MnZnO2 (space group Cm, monoclinic) by rigid-ion Morse (force field) (remark: doubtful: it relaxed to a cell whose proportions differ from the given one's by over 8%) => bulk modulus 112 GPa
fcc nickel by LDA => bulk modulus 260 GPa [measured: bulk modulus = 190 GPa (fcc)]
RuPtNi6 (space group Pmm2) by PET-OMat-S (machine-learned potential) => bulk modulus 198 GPa
TiCo2PdSi8 (space group P4/mmm, tetragonal) by MACE-MPA-0 (machine-learned potential) => bulk modulus 142 GPa
CaAgAs (space group P63/mmc, hexagonal), at the lattice parameters of SrAgAs by MACE-MPA-0 (machine-learned potential) => bulk modulus 31 GPa
Mg4GeSiO8 (space group P3m1) by MACE-MPA-0 (machine-learned potential) => bulk modulus 107 GPa
BiMn2ScO6 (space group R3) by CHGNet 0.3.0 (machine-learned potential) => bulk modulus 114 GPa
A15 trimolybdenum silicide (space group Pm-3n, cubic) by PET-OMat-S (machine-learned potential) => bulk modulus 243 GPa
Cu2ScGaO4 (space group P-3m1) by SevenNet-0 (machine-learned potential) => bulk modulus 136 GPa
NaCuSc2Te4 (space group P4/mmm, tetragonal) by PBE => bulk modulus 52 GPa
BaSnO2 (space group P4mm, tetragonal) by LDA => bulk modulus 73 GPa
Hf2Ti3NbN6 (space group Cm) by SevenNet-0 (machine-learned potential) => bulk modulus 277 GPa
PbZnSeTe (space group R3m) by rVV10 => bulk modulus 25 GPa
HfTa3O8 (space group P4/mmm) by SevenNet-0 (machine-learned potential) => bulk modulus 251 GPa
rhombohedral lanthanum aluminate (space group R-3c, rhombohedral) by PET-OMat-S (machine-learned potential) => bulk modulus 181 GPa [measured: bulk modulus = 195.8 GPa (average of Carpenter et al.'s measured elastic constants)]
NbW3 (space group P2/m, monoclinic) by PET-OMAD-S (machine-learned potential) => bulk modulus 258 GPa
copper indium sulfide (space group P63/mmc, hexagonal) by SevenNet-0 (machine-learned potential) => bulk modulus 54 GPa [measured: CuInS2 (chalcopyrite, I-42d): bulk modulus = 71.1 GPa]
PtCo2NiSi8 (space group C2/m, monoclinic) by MACE-MPA-0 (machine-learned potential) => bulk modulus 164 GPa
wurtzite indium nitride (space group P63mc, hexagonal) by LDA => bulk modulus 135 GPa [measured: bulk modulus = 126 GPa (powder)]
Cs2PbHgBr6 (space group P4/mmm) by PET-OMat-S (machine-learned potential) => bulk modulus 19 GPa
wurtzite zinc telluride (space group P63mc, hexagonal) by PBE => bulk modulus 44 GPa [measured: ZnTe (zincblende, F-43m): bulk modulus = 51 GPa]
InGaP2 (space group P-4m2), on the lattice of InGaAs2 by LDA => bulk modulus 45 GPa
NbAl5 (space group P6322, hexagonal) by r2SCAN => bulk modulus 116 GPa
SnSi5 (space group P3m1, trigonal) by GFN1-xTB (tight binding) => bulk modulus 76 GPa
Nb (space group Im-3m) by PBEsol => bulk modulus 185 GPa [measured: bulk modulus = 170.7 GPa (bcc, 298 K)]
BaSrRhO4 (space group I4mm, tetragonal) by MACE-MPA-0 (machine-learned potential) => bulk modulus 99 GPa
MnFePt3Ni3 (space group P4mm, tetragonal) by MACE-MPA-0 (machine-learned potential) => bulk modulus 210 GPa
CuFeRh2F12 (space group P-1) by PET-OMat-S (machine-learned potential) => bulk modulus 36 GPa
Fe3Ge (space group Pm-3m, cubic) by PBEsol => bulk modulus 212 GPa
Heusler Rh2CuSn (space group Fm-3m) by PBE => bulk modulus 179 GPa
Ti4Al3C6 (space group P63/mmc, hexagonal) by MACE-MPA-0 (machine-learned potential) => bulk modulus 227 GPa
Cd8SSe3Te4 (space group C2/m, monoclinic) by PET-MAD-S 1.6 (machine-learned potential) => bulk modulus 58 GPa